Computed values

Q: What does B3PW91 give for beta-germanium monotelluride?
A: The calculated E_g^dir is 1.060 eV.

Experiment gives NbN (P63/mmc) a = 2.968, c = 5.549 Å (δ', anti-NiAs type, 298 K). Experiment gives NbN (δ, cubic, B1 (rock-salt), Fm-3m) a density of 8.2 g/cm³ (directly measured density).
Task: estimate the DFT-r2SCAN result for δ′-niobium mononitride.
Answer: unit cell dimension a 2.969 angstrom, unit-cell parameter c 5.582 angstrom, mass density 8.332 g cm⁻³, average nearest-neighbor distance ⟨d_NN⟩ 2.210 angstrom, shortest N–X distance (X in the first shell) 2.210 angstrom and maximum first-shell N–neighbour separation r_max 2.210 angstrom

Task: estimate the DFT-PBEsol result for La2NiTiO6 [#225].
Answer: formation enthalpy -2.90 eV atom⁻¹

Q: What does DFT-PBE give for MoWSb2 [#164] (lattice parameters set to CrWSb2 values)?
A: The net magnetization is 0.03 Bohr magnetons per atom.

Task: estimate the AM05 result for RuSi2 [Fm-3m] (remark: without LO-TO splitting).
Answer: ω_max(Γ) 280 1/cm

Task: estimate the DFT-PBE result for CaCu5-type LaCo5 (under biaxial strain of +0.75% in the (0001) plane).
Answer: out-of-plane strain ε_⊥ for the (0001) orientation -0.755 %

Q: What does DFT-PBEsol give for Ba3Mo2O7 [#139]?
A: The average DOS within approximately ±0.4 eV of the Fermi level is 0.370 states/eV per atom.

Task: estimate the DFT-r2SCAN result for TiWAl2 [#47].
Answer: unit cell dimension a 2.731 angstrom, b lattice parameter 4.125 angstrom, unit-cell parameter c 5.497 angstrom, mass density 7.660 g cm⁻³, average nearest-neighbor distance ⟨d_NN⟩ 2.707 angstrom and shortest Ti–X distance (X in the first shell) 2.731 angstrom

Task: estimate the DFT-PBE result for Cu2InGaO4 [#164] (under biaxial strain of -2.4% in the (0001) plane).
Answer: unit cell dimension a 3.110 angstrom, unit-cell parameter c 11.79 angstrom, mass density 6.316 g cm⁻³, average nearest-neighbor distance ⟨d_NN⟩ 1.920 angstrom, shortest Ga–X distance (X in the first shell) 2.048 angstrom and maximum first-shell Ga–neighbour separation r_max 2.048 angstrom

Q: What does DFT-PBE give for Ho2HfV2Ga6 [#59]?
A: The unit cell dimension a is 5.570 angstrom, the b lattice parameter is 9.091 angstrom and the unit-cell parameter c is 7.972 angstrom.

Task: estimate the GFN1-xTB (tight binding) result for wurtzite SiGe [#186].
Answer: C33 150.5 GPa, C44 29.79 GPa, VRH Poisson's ratio 0.286, empirically estimated Vickers hardness 5.706 GPa, longitudinal sound velocity v_l (polycrystalline) 5.907 km/s and speed of sound (shear waves, polycrystal) 3.235 km/s

Q: What does PET-OMat-S (machine-learned potential) give for Mg2Cu [#70] (+2% uniaxial strain parallel to [010])?
A: The elastic strain energy is 1.687 meV per atom and the σ_uniaxial (tensile > 0) is 1.480 GPa.

Task: estimate the AM05 result for WMoO6 [#225] (remark: doubtful: it includes the strain energy of another functional's geometry).
Answer: formation enthalpy -2.00 eV atom⁻¹

Experimentally, unstrained ZnS (10-layer polytype, P63mc) has a volume of 19.76 Å³/atom (diffraction).
Q: What does Stillinger-Weber (force field) give for 10H-zinc(II) sulfide (under biaxial strain of +3% in the (10-10) plane)?
A: The mean atomic volume is 20.3 Å3/atom.

Q: What does MACE-MPA-0 (machine-learned potential) give for Au4PbSnP4 [#38] (under biaxial strain of -2.25% in the (001) plane)?
A: The mean atomic volume is 20.8 Å3/atom.

When SiO2 (P42/mnm) at ambient pressure is measured, the optical gap is 8.75 eV (single crystal, 290 K, optical absorption threshold).
Task: estimate the DFT-PBEsol result for SiO2 (silicon dioxide) [#9] (under 2 GPa pressure).
Answer: calculated E_g^dir 5.752 eV

Q: What does DFT-r2SCAN give for HfTi3NbN5 [I4mm]?
A: The mean atomic volume is 10.3 Å3/atom.

Q: What does DFT-PBEsol give for SiSn [#225]?
A: The relative energy vs. the Pmma polymorph is -57.97 meV per atom.

Q: What does DFT-PBE give for Hf2GeSiO8 [#65] (remark: without LO-TO splitting)?
A: The ω_max(Γ) is 803 1/cm.

Task: estimate the HSE03 result for Li4TiO4 [Cmcm].
Answer: calculated E_g^dir 6.149 eV

Q: What does GLLB-SC give for InGa5N6 [#8]?
A: The hole conductivity effective mass (directional harmonic mean) is 0.578 m_0.

Q: What does DFT-PBEsol give for Cd2Zn2Se2TeS [#157]?
A: The electron effective mass is 0.09 m_0.

Task: estimate the PBE+D3(BJ) result for hexagonal-diamond germanium [#194].
Answer: frequency of the lowest Γ-point optical mode (negative values denote imaginary frequencies) 49.64 1/cm

Q: What does DFT-PBE give for Hf2ZrTiO8 [#121]?
A: The mean atomic volume is 11.1 Å3/atom.

Q: What does PET-OMat-S (machine-learned potential) give for Mg2CdZnO4 [P3m1] (P3m1 order with 20% unlike pairs)?
A: The ΔE relative to the P3m1 ordered structure (40% unlike pairs) is 4.262 meV per atom.

Q: What does PBE+D3(BJ) give for SnSi4C7 [#174]?
A: The formation enthalpy is 0.46 eV atom⁻¹.

Q: What does r2SCAN+rVV10 give for CuIn2SnO6 [#187]?
A: The net magnetization is 0.12 Bohr magnetons per atom.

Task: estimate the DFT-PBEsol result for GdLaPd4 [#216].
Answer: unit cell dimension a 7.674 angstrom, mass density 10.61 g cm⁻³, average nearest-neighbor distance ⟨d_NN⟩ 2.864 angstrom, shortest La–X distance (X in the first shell) 3.183 angstrom and maximum first-shell La–neighbour separation r_max 3.323 angstrom

Task: estimate the PBE+U result for Sr5Ni2BiO10 [I4/mmm].
Answer: highest spin moment of any atom 1.370 Bohr magnetons

Q: What does DFT-PBE give for Cd2HgZnSe4 [#8]?
A: The Voigt–Reuss–Hill shear modulus is 16.76 GPa, the E_Hill is 44.87 GPa, the VRH Poisson's ratio is 0.339, the longitudinal sound velocity v_l (polycrystalline) is 3.408 km/s, the speed of sound (shear waves, polycrystal) is 1.683 km/s and the Debye temperature from elastic constants is 184.6 K.

Task: estimate the DFT (LDA) result for Ga3Al3PAs5 [P3m1] (on the lattice of In3Al3PAs5).
Answer: electron effective mass 0.03 m_0

Task: estimate the DFT-PBEsol result for TaPbSe2 [P-6m2] (-2% uniaxial strain along [11-20]).
Answer: average DOS within approximately ±0.2 eV of the Fermi level 0.408 states/eV per atom, mean carrier speed at the Fermi energy 5.130 10⁵ m/s and σ_uniaxial (tensile > 0) -2.541 GPa